Computed values

formula & space group & case & experiment & theory & average volume per atom [Å3/atom] \\
\hline
BiAuHfTe$_{4}$ & Cc, monoclinic & - & - & r²SCAN+rVV10 & 32 \\
BiGeS$_{4}$ & C2/c, monoclinic & - & - & r²SCAN+rVV10 & 24 \\
GeTeS & C2/c & - & - & r²SCAN+rVV10 & 30 \\
La$_{2}$TiS$_{5}$ & Pnma, orthorhombic & spin polarization neglected & - & r²SCAN+rVV10 & 21 \\
BaFe$_{2}$TiO$_{6}$ & R3m, rhombohedral & - & - & r²SCAN+U & 12 \\
Ti$_{2}$NbCr$_{3}$Ge$_{3}$ & Amm2, orthorhombic & - & - & DFT (r2SCAN) & 15 \\
HfZrSn2O6 & P21/c & - & - & r²SCAN+rVV10 & 14 \\
VO$_{2}$F & P1, triclinic & - & - & DFT (r2SCAN) & 12 \\
NbSe & P2$_{1}$/m, monoclinic & - & - & r²SCAN+rVV10 & 21 \\
BiPaNpO$_{6}$ & P3m1, trigonal & - & - & hybrid DFT (HSE06) & 14 \\
Ga$_{3}$Te$_{2}$ & P-3m1, trigonal & - & - & r²SCAN+rVV10 & 28 \\
SmS & Fm-3m, cubic & - & volume = 23.15 Å³/atom (diffraction) & DFT (PBEsol) & 22 \\
Co7Pt6 & R-3m & - & - & DFT (r2SCAN) & 13 \\
YThPaAs$_{4}$ & I2$_{1}$2$_{1}$2$_{1}$, orthorhombic & - & - & r²SCAN+rVV10 & 23 \\
PbTiO$_{2}$ & P4/mmm, tetragonal & - & - & r²SCAN+U+rVV10 & 15 \\
LaV$_{3}$SiBi & Amm2, orthorhombic & - & - & DFT (r2SCAN) & 21 \\
V$_{5}$O$_{8}$ & Cc, monoclinic & - & - & r²SCAN+U & 11 \\
ScSi$_{3}$N$_{5}$ & P2$_{1}$/m, monoclinic & - & - & DFT (r2SCAN) & 11 \\
Cs$_{4}$VS$_{5}$ & C2/m, monoclinic & - & - & DFT (r2SCAN) & 37 \\
Ag$_{3}$(HSeO$_{4}$)(SeO$_{4}$) & P1, triclinic & - & - & DFT (r2SCAN) & 14 \\
MgZrSe3 & P21/m & - & - & r²SCAN+rVV10 & 24 \\
VPdCuP$_{2}$ & P2$_{1}$/m, monoclinic & - & - & r²SCAN+rVV10 & 13 \\
VSe$_{2}$ & Pa-3, cubic & - & - & r²SCAN+rVV10 & 20 \\
BaGeTe4Tl2 & P-421c & - & - & DFT (r2SCAN) & 36 \\
RuO$_{3}$ & P2$_{1}$/c, monoclinic & - & - & r²SCAN+rVV10 & 11 \\
AgCuO$_{2}$ & C2/m, monoclinic & - & AgCuO2 (R-3m): volume = 12.39 Å³/atom (diffraction) & hybrid DFT (HSE06) & 13 \\
TaNbGe2As6 & C2/m & - & - & r²SCAN+rVV10 & 20 \\
ScSbN & C2/m & no spin & - & r²SCAN+rVV10 & 18 \\
VN$_{2}$O$_{7}$ & P-1, triclinic & - & - & r²SCAN+U+rVV10 & 14 \\
MnBe$_{3}$ & Pmm2, orthorhombic & - & - & DFT (r2SCAN) & 9 \\
Nb3MnP4 & P-6m2 & - & - & r²SCAN+rVV10 & 15 \\
Rb$_{5}$ZnGeBr$_{3}$ & P2$_{1}$/m, monoclinic & - & - & DFT (r2SCAN) & 41 \\